Q: What does DFT-PBE give for the (11-20) surface of 2H-SiC (space group P63mc) (12.3 Å film, hydrogen-capped)?
A: The electron affinity is 2.33 eV.

Task: estimate the DFT-HSE06 result for a neutral Al vacancy (next to 3 C and 2 O) in Al2CO (space group P-6m2) (32-atom cell).
Answer: computed widest gap near the Fermi level 1.243 eV and computed gap between filled and empty levels 0.000 eV

Task: estimate the LAK result for Ti$_5$RuAl$_{10}$ (space group P4mm, no. 99) (remark: doubtful: it includes the strain energy of another functional's geometry).
Answer: formation energy -0.48 eV/atom

Task: estimate the PBE+D3(BJ) result for a 2D slab of Bi$_2$Sb$_2$Te$_5$Se (space group Cm, no. 8) (number of layers: 2).
Answer: mean distance to the nearest neighbour 2.994 Å, height between the outermost atoms 17.59 Å and mean spacing of the layers 10.04 Å

Task: estimate the HSE06@PBE result for the (110) surface of chalcopyrite AgInS$_2$ (4.1 Å thick film).
Answer: ionization potential 6.80 eV

Task: estimate the SevenNet-0 (machine-learned potential) result for a neutral vacancy on the Hg sublattice (VHg) in Mg$_3$HgO$_4$ (space group Cmmm, no. 65) (32 atoms per supercell, pure elements as reference).
Answer: formation energy 0.64 eV

Task: estimate the DFT-PBEsol result for the (11-20) surface of GaAl3P3As (space group R3m) (3.9 Å film).
Answer: electron affinity 3.84 eV

Q: What does DFT-PBE give for Al$_5$InAs$_5$P (space group Cm, no. 8) (remark: doubtful)?
A: The electron effective mass is 0.32 m_e.

Q: What does DFT-PBEsol give for the (010) surface of SnSiO$_4$ (space group Cmmm, no. 65) (9.7 Å thick film)?
A: The electron affinity is 5.71 eV.

Q: What does PBE+D3(BJ) give for a film with its surfaces parallel to the (11$\bar{2}$0) planes of GaAlPSb (slab thickness of about 8 Å, surface indexed in the ordered cell)?
A: The computed band gap is 1.19 eV.

Q: What does DFT (LDA) give for a neutral Mo vacancy (site 3 of 4) in Mo4S4Se3Te (space group P3m1) (36-atom cell) (remark: doubtful)?
A: The net spin moment of the cell is 0.001 μB.

Q: What does MACE-MPA-0 (machine-learned potential) give for TiIrSi$_2$ (space group Pmc2$_1$, no. 26)?
A: The volume is 14.0 Å³/atom.

Task: estimate the PET-OMat-S (machine-learned potential) result for the (11-20) surface of BaSrZnAs2 (space group P3m1) (4.4 Å film).
Answer: surface energy 0.48 J/m2

Q: What does SevenNet-l3i5 (machine-learned potential) give for a sheet of NbSSe (space group R3m) (1 layer) (remark: doubtful: it includes the strain energy of another functional's geometry)?
A: The formation energy is -0.92 eV/atom.

Q: What does DFT-r2SCAN give for a B dopant on a C site (BC) in HfWCGe (space group R3m, no. 160) (1/7 substitution)?
A: The lattice constant a is 3.267 Å, the lattice constant c is 19.04 Å, the mean distance from the doped site to its 6 nearest neighbours is 2.234 Å and the change in volume per atom is 0.504 %.

In experiments on ZnTe (cubic, F-43m), the electron affinity is 3.53 eV (298 K).
Task: estimate the HSE06@PBE result for the (110) surface of sphalerite ZnTe (10.9 Å thick film).
Answer: electron affinity 3.28 eV

Task: estimate the PET-OMAD-S (machine-learned potential) result for BaGe$_3$ (space group R$\bar{3}$m, no. 166).
Answer: volume 24.2 Å³/atom

Q: What does DFT-PBEsol give for a neutral vacancy on the Si sublattice (VSi) (site 2 of 3) in Ge$_3$Si$_3$N$_8$ (space group Pm, no. 6) (28 atoms per supercell) (remark: doubtful: the moment doesn't fit the electron count, so bands are partly filled on this k-mesh)?
A: The net spin moment of the cell is 3.152 μB and the largest spin moment on one atom is 0.624 μB.

Task: estimate the PET-MAD-S 1.6+D3(BJ) (machine-learned potential) result for Bi2NbVO8 (space group I-4m2).
Answer: volume 14.8 Å³/atom

Task: estimate the DFT-r2SCAN result for hexagonal CMoN2Nb2(11-20) surface (space group P-6m2) (film thickness 8.9 Å).
Answer: density of states within about 0.2 eV of the Fermi level 0.451 states/eV per atom

As measured, GeSe (orthorhombic, Pnma) has a band gap of 1.16 eV.
Q: What does HSE06@PBE give for rhombohedral GeSe?
A: The computed band gap is 0.58 eV.

In experiments on bulk NbSiAs (P4/nmm), the band gap is 0 eV (a metal, no gap).
Q: What does r²SCAN+D3(BJ)-ATM give for the (100) surface of NbSiAs (space group P4/nmm) (8.7 Å film)?
A: The computed band gap is 0.00 eV.

Task: estimate the DFT-PBE result for the (110) surface of CoNi2Cu3 (space group Pmmm) (4.1 Å film).
Answer: work function 4.89 eV

Task: estimate the MACE-MPA-0 (machine-learned potential) result for HfZr$_2$TiNbN$_5$ (space group Imm2, no. 44).
Answer: shear modulus (Hill average) 111.7 GPa, Young's modulus (Hill average) 294.1 GPa, highest zone-centre vibration of the computed cell 519.6 cm⁻¹, energy of mixing from HfTi3NbN5 and HfZr3NbN5 in the Imm2 structure 14.92 meV/atom, Poisson's ratio (Hill average) 0.317 and longitudinal speed of sound in a polycrystal 7.078 km/s